KLiHgAs (space group R3m) was studied in DFT (PBEsol), where its volume equals 26.3 Å³ per atom.

Within GFN1-xTB (tight binding), TaNb9 (space group P4/mmm) (+2% biaxial strain in the (001) plane) is found to have a volume of 19.2 Å³ per atom.

Bi6S2Te7 (space group C2/m) (-4.5% biaxial strain in the (100) plane) was studied in rev-vdW-DF2, where its volume equals 33.6 Å³ per atom.

Cs2SnIClBr2 (space group Pm) was studied in PET-OMat-S (machine-learned potential), where its volume equals 49.4 Å³ per atom.

TiRhCu2Ni2 (space group Imm2) was studied in HISS, where its volume equals 12.1 Å³ per atom.

Within r2SCAN meta-GGA, ZnIn3AsSe4 (space group P1) is found to have a volume of 28.0 Å³ per atom.

Within WC, Fe6GaGe (space group P-6m2) is found to have a volume of 11.6 Å³ per atom.

Zr2TiCo2Si3 (space group Cmc21) (+1% biaxial strain in the (001) plane) was studied in HISS, where its volume equals 14.7 Å³ per atom.

Within MACE-MPA-0 (machine-learned potential), HfTi2CrC4 (space group C2/m) is found to have a volume of 10.3 Å³ per atom.

InTlH6 (space group Fm-3m) was studied in SevenNet-0 (machine-learned potential), where its volume equals 14.3 Å³ per atom.

ordered Cd0.5Mg0.5S (space group I-42d) was studied in DFT (PBEsol), where its volume equals 23.6 Å³ per atom.

TiAl7 (space group Fm-3m) (+2% biaxial strain in the (001) plane) was studied in r2SCAN meta-GGA, where its volume equals 16.2 Å³ per atom.

Mg2ScHg (space group I4/mmm) was studied in PET-OMat-S (machine-learned potential), where its volume equals 21.9 Å³ per atom.

Within PET-OMat-S (machine-learned potential), Fe2Ir4Ni3 (space group C2/m) (remark: not the ground state) is found to have a volume of 12.7 Å³ per atom.

Within DFT (PBEsol), Nb2V3Mo (space group R-3m) (-1% biaxial strain in the (0001) plane) is found to have a volume of 15.1 Å³ per atom.

Within DFT (PBEsol), Cu2ZnGeSTe3 (space group Cm) (+2.4% biaxial strain in the (001) plane) is found to have a volume of 24.7 Å³ per atom.

UFe3B2 (space group P6/mmm) (+1.5% biaxial strain in the (0001) plane) was studied in r2SCAN meta-GGA, where its volume equals 10.6 Å³ per atom. Experimentally, unstrained UFe3B2 (P6/mmm) has a volume of 11.04 Å³/atom (diffraction).

C15 TiCo2 (space group Fd-3m) was studied in TM, where its volume equals 11.9 Å³ per atom. Experimentally, TiCo2 (Fd-3m) has a volume of 12.55 Å³/atom (diffraction).

Within DFT (PBEsol), Li2SOH2 (space group Pm) is found to have a volume of 11.5 Å³ per atom.

MnFeCo3PtNi2 (space group P2/m) (+3.6% biaxial strain in the (001) plane) was studied in PET-OMat-S (machine-learned potential), where its volume equals 12.4 Å³ per atom.

Within MACE-MPA-0 (machine-learned potential), MnFe6Al5 (space group Cmmm) is found to have a volume of 11.8 Å³ per atom.

Mg4Pd3Cu (space group Fmmm) was studied in r2SCAN meta-GGA, where its volume equals 15.6 Å³ per atom.

Within DFT (PBEsol), CoCu3Ni4 (space group P4/mmm) is found to have a volume of 10.7 Å³ per atom.

La8P3NS3 (space group R-3m) (-1% biaxial strain in the (10-10) plane) was studied in PET-OMat-S (machine-learned potential), where its volume equals 26.9 Å³ per atom.